First-principles data

DFT-r2SCAN predicts that the hafnium telluride Hf5Te3 in P6_3/mcm has a formation energy per atom of -0.30 eV/atom.

r²SCAN+rVV10 predicts that Mg19Cd5Te23 in Amm2 has a formation energy per atom of -0.88 eV/atom.

DFT-HSE06 gives the cesium sodium tantalum telluride Cs2NaTaTe4 in C2/c a computed E_gap of 2.23 eV.

r²SCAN+D4 predicts that GaSiTe in P63mc has a magnetization M of 0.00 μ_B/atom.

DFT-r2SCAN gives Zr3AsN3 (0001) in P-31m (remark: perhaps lowered by a distortion) a specific surface energy of 0.87 J m⁻².

DFT-r2SCAN predicts that Heusler Ru2MnSi in Fm-3m has a theoretical density of 9.30 g cm⁻³, a decomposition energy (negative if stable) of -111 meV atom⁻¹, a cohesive energy E_c of 5.69 eV/atom and a density of states at the Fermi level of 0.49 per eV per atom.

r²SCAN+rVV10, with faces that a learned potential relaxed and DFT didn't gives the hafnium beryllium lead telluride Hf2Be2PbTe2 in Cmmm a 5 nm particle formation energy from slabs optimized with a machine learning potential rather than DFT of -0.339 eV/atom.

Experiment gives CuWO4 (P-1) a density of 7.5 g/cm³ (298 K). r²SCAN+U+rVV10 predicts that triclinic CuWO4 has a theoretical density of 7.89 g cm⁻³ and a decomposition energy (negative if stable) of -6 meV atom⁻¹.

DFT-r2SCAN gives Ba4Ti2Nb10O17F2 (001) in I4/mmm a specific surface energy of 0.25 J m⁻².

DFT-r2SCAN gives the Sm-Cu-Al compound SmCuAl3 in P4/nmm (remark: 4f moments left out) a magnetization M of 0.02 μ_B/atom.

r²SCAN+rVV10 predicts that B4As3S4 (0001) in P-3 has an ionization potential (IP) of 5.53 eV.

DFT-r2SCAN predicts that the silver copper tantalum selenide AgCu2TaSe4 in P-42m has an incompressibility of 43 GPa.

r²SCAN+rVV10 gives ordered CsTe0.5Se1.5 in P2_13 an incompressibility of 15 GPa.

r²SCAN+rVV10 gives Cd2SeS in P213 a volume of 24.1 Å³ per atom.

DFT-r2SCAN gives the (011) surface of Tb2Fe2NiSi5 in Ibam a work function φ of 4.08 eV.

r²SCAN+rVV10 gives Ti2MoTe2S4 in R-3m a magnetization M of 0.00 μ_B/atom.

DFT-r2SCAN gives the magnesium hafnium zirconium nitride MgHfZr4N6 in R-3m a volume of 11.8 Å³ per atom.

a hydrogen-like model (on r²SCAN's band mass) predicts that interstitial H in HgZnSeS in R3m (remark: a hydrogen-like estimate) has a donor ionization energy ΔE_D from the conduction band edge of 0.01 eV and a depth of the defect's deepest level from the nearer band edge of 0.01 eV.

rev-vdW-DF2 predicts that ScPaS4 in C2/m has a volume of 24.8 Å³ per atom.

DFT-r2SCAN gives α-GaO(OH) in Pnma a rigidity modulus of 83 GPa and a modulus of elasticity in tension of 207 GPa.

r²SCAN+rVV10 predicts that K3TlTiO2F4 in I4mm has a formation energy per atom of -2.86 eV/atom.

DFT-r2SCAN gives SnAs2O7 in P2_12_12_1 a volume of 15.2 Å³ per atom.

DFT-r2SCAN gives the (10-14) face of titanium tantalum aluminum carbide Ti2Ta2AlC3 in R-3m a specific surface energy of 2.23 J m⁻².

DFT-r2SCAN gives the La-Co-Al compound La5Co12Al54 in P6/mmm a volume of 17.3 Å³ per atom.

DFT-r2SCAN predicts that Ca11Al14O32 in C2 has a volume of 15.1 Å³ per atom.

DFT-HSE06 predicts that Pb4MgO5 in I-4 has a computed E_gap of 0.88 eV.

DFT-r2SCAN predicts that 2-MnP4 in P-1 has a magnetization M of 0.00 μ_B/atom.

r²SCAN+rVV10 predicts that the K-Sc-Pt compound KScPt3 in P4mm has a computed E_gap of 0.00 eV.

DFT-r2SCAN gives ZrAsP in C2/m a volume of 19.1 Å³ per atom.

In experiments on YOF (R-3m), the band gap is 7.2 eV (powder). DFT-HSE06 gives rhombohedral YOF a computed E_gap of 6.64 eV.

the study of doping limits (r²SCAN+rVV10, against HSE06's band edges) gives the cesium calcium bismuth antimonide Cs2Ca2BiSb in Pmma an n-type dopability limit below the conduction-band minimum (CBM) of -0.69 eV and a Fermi-level limit for hole doping, measured upward from the top of the valence band of 0.00 eV.

DFT-r2SCAN predicts that Ba8Ca3HgSe4O24 in Pm-3m has a theoretical density of 6.34 g cm⁻³, a decomposition energy (negative if stable) of 41 meV atom⁻¹ and a cohesive energy E_c of 4.73 eV/atom.